At the r2SCAN meta-GGA level, Ba4Fe3O9 in Cm shows a total magnetic moment per atom of 0.25 Bohr magnetons per atom.
According to r2SCAN meta-GGA, Sm2V2O3S2 in I4/mmm (remark: 4f moments left out) has a largest site-resolved magnetic moment of 1.85 μB, a saturation magnetisation μ_0M_s of 0.00 T and an energy advantage of parallel spin alignment over the best alternative arrangement of -411.8 meV per magnetic atom.
According to r²SCAN+U, LiCrSiO$_{4}$ in Cmcm has a calculated direct gap E$_{g}$^dir of 2.86 eV.
At the HSE06 hybrid DFT level, CuScW2O8 in C2/m shows a calculated direct gap E$_{g}$^dir of 4.03 eV.
According to r²SCAN+U, CsCo$_{2}$O$_{4}$ in I-4 has a volumetric mass density of 3.83 g/cc and a formation energy with respect to competing phases of 126 meV per atom.
At the r²SCAN+rVV10 level, NbSBr in I-4m2 shows a volumetric mass density of 5.06 g/cc, a formation energy with respect to competing phases of 29 meV per atom and a cohesive energy of 5.02 eV atom⁻¹.
Experiment gives TiF2 (Fm-3m) a volume of 11.42 Å³/atom (diffraction). At the r²SCAN+U level, titanium difluoride (TiF$_{2}$) in P-31m shows a volume of 13.1 A^3/atom.
According to DFT (PBE), LaGeO2N in C2/c, no. 15 (spin-restricted) has a volume of 15.2 A^3/atom.
At the r2SCAN meta-GGA level, HfPd$_{2}$Cd in Fm-3m shows a rigidity modulus of 43 GPa and a modulus of elasticity in tension of 118 GPa.
According to evGW0, α-lithium aluminate in R-3m has a calculated band gap E$_{g}$ of 10.44 eV.
At the r²SCAN+rVV10 level, AgPdF$_{6}$ in P-1 shows a ΔE$_{f}$ of -1.43 eV atom⁻¹.
In experiments on BiCuS2 (Pnma), the formation enthalpy is -138.2 kJ/mol (298 K, EMF). According to r2SCAN meta-GGA, BiCuS$_{2}$ in P-3m1 has a ΔE$_{f}$ of -0.32 eV atom⁻¹.
At the r²SCAN+U level, chromium(II) phosphate (Cr$_{3}$(PO$_{4}$)$_{2}$) in C2 shows a ΔE$_{f}$ of -2.24 eV atom⁻¹.
At the r2SCAN meta-GGA level, CsHg2AlS4 in C2221 shows a volume of 26.4 A^3/atom.
At the r2SCAN meta-GGA level, BaIr$_{2}$Sn$_{2}$ in I4/mmm (spin polarization neglected) shows an incompressibility of 77 GPa.
At the r2SCAN meta-GGA level, Li$_{3}$DyS$_{3}$ in P-31m (remark: 4f moments left out) shows a total magnetic moment per atom of 0.00 Bohr magnetons per atom.